Calculated properties

Calculations on N substituting for C in rock-salt NbC (Fm-3m) (12.5% N) with r2SCAN yield a density of states within about 0.4 eV of the Fermi level of 0.313 states/eV per atom. Calculations on the (001) surface of Na3HF2 (C2/m, no. 12) (19.0 Å thin film) with LDA yield a computed smallest direct gap of 4.097 eV. With PBE, we obtain for the (010) surface of ordered Hf0.5Zr0.5O2 (P21/m, no. 11) (5.4 Å thin film) a surface energy of 1.43 J/m2. Calculations on a 2D sheet of Ti2CO2 (I-4m2, no. 119) (2L) with PBE+D3(BJ) yield a cleavage energy of 0.57 J/m2. Calculations on chalcopyrite CGSe with LDA yield a lattice constant a of 5.528 Å and a lattice constant c of 10.98 Å. Measurements on it find a = 5.614, c = 11.03 Å (chalcopyrite, 298 K). With HSE06, we obtain for 2H-silver cobaltite a computed smallest direct gap of 3.087 eV. Calculations on a substitutional germanium impurity at the antimony site (Ge_Sb) in magnesium silver antimonide (F-43m, no. 216) (1 in every 8 substituted) with PET-MAD-S 1.6 (machine-learned potential) yield a substitution energy of 0.58 eV. With PBEsol, we obtain for the (101) surface of CsMn2P2 (I4/mmm, no. 139) (3.6 Å thin film) a magnetic moment of 1.27 μB/atom. Calculations on zinc-blende cadmium(II) selenide (F-43m, no. 216) with PET-OMat-S (machine-learned potential) yield a volume of 29.9 Å³/atom. Measurements on CdSe (P63mc) find a volume of 28.05 Å³/atom (diffraction). Calculations on a substitutional antimony impurity at the zinc site (Sb_Zn) in zinc silicon diarsenide (R3m, no. 160) (1 in every 7 substituted) with RPBE yield a density of states within about 0.4 eV of the Fermi level of 0.242 states/eV per atom. With r²SCAN+rVV10, we obtain for LaBiO2I2 (P4mm, no. 99) an elastic constant C13 of 17.10 GPa, an elastic constant C33 of 28.01 GPa, an elastic constant C44 of 9.02 GPa and a Poisson's ratio (Hill average) of 0.268. With r²SCAN+rVV10, we obtain for a 2D sheet of MgSn5O6 (Cm, no. 8) (1L nanosheet) (remark: doubtful) an ionization potential of 5.65 eV. Calculations on nickel trialuminide (R-3m, no. 166) with PBEsol yield a density of states within about 0.2 eV of the Fermi level of 0.313 states/eV per atom. Calculations on the (110) surface of AlN (F-43m) (9.3 Å film) with HSE06@PBE yield an ionization potential of 6.64 eV. In the lab, AlN (P63mc) shows an ionisation energy of 9.5 eV (air-exposed epitaxial film, unchanged after sputter and anneal, synchrotron ARUPS). With r2SCAN, we obtain for a neutral Sn vacancy in Li2SnN2 (P-3m1) (45-atom cell) a computed widest gap near the Fermi level of 1.710 eV and a computed gap between filled and empty levels of 0.000 eV. With PBE, we obtain for a substitutional indium impurity at the aluminum site (In_Al) (next to 8 Al and 4 Ta) in Ta3Al5 (P4/mmm, no. 123) (1 in every 20 substituted) a density of states within about 0.4 eV of the Fermi level of 0.417 states/eV per atom. Calculations on the (111) surface of Cs2TaCl6 (Fm-3m, no. 225) (18.4 Å thin film) with PBE yield a density of states within about 0.2 eV of the Fermi level of 1.032 states/eV per atom. With PBEsol, we obtain for the (100) surface of ferroelectric orthorhombic hafnium(IV) oxide (10.4 Å thin film) a computed band gap of 4.12 eV. When bulk HfO2 (monoclinic, P21/c) is measured, the band gap is 6.0 eV (approximate). With optB88-vdW, we obtain for the (010) surface of ordered W0.5Mo0.5 (Cmmm, no. 65) (18.0 Å thin film) a work function of 4.51 eV. Calculations on the (11-20) surface of KYS2 (R-3m, no. 166) (6.1 Å thin film) with r2SCAN yield a mean distance to the nearest neighbour of 2.776 Å, a distance between the film's outermost nuclei of 4.504 Å and a shortest distance between two atoms of 2.590 Å. With r²SCAN+SOC, we obtain for Na3Ba2SrP3 (Amm2) an energy of mixing from NaSrP and NaBaP in the P-62m structure of 2.948 meV/atom. With LDA, we obtain for Y2VPO8 (I-4m2, no. 119) a formation energy of -3.34 eV/atom. Calculations on the (010) surface of NiAgAl2 (C2/m, no. 12) (5.7 Å thin film) with vdW-DF yield a density of states within about 0.2 eV of the Fermi level of 0.559 states/eV per atom. Calculations on a substitutional indium impurity at the tin site (In_Sn) (site 1 of 3) in ordered Sn0.375Si0.625 (R3m, no. 160) (1 in every 12 substituted) with PBE yield a density of states within about 0.4 eV of the Fermi level of 0.113 states/eV per atom.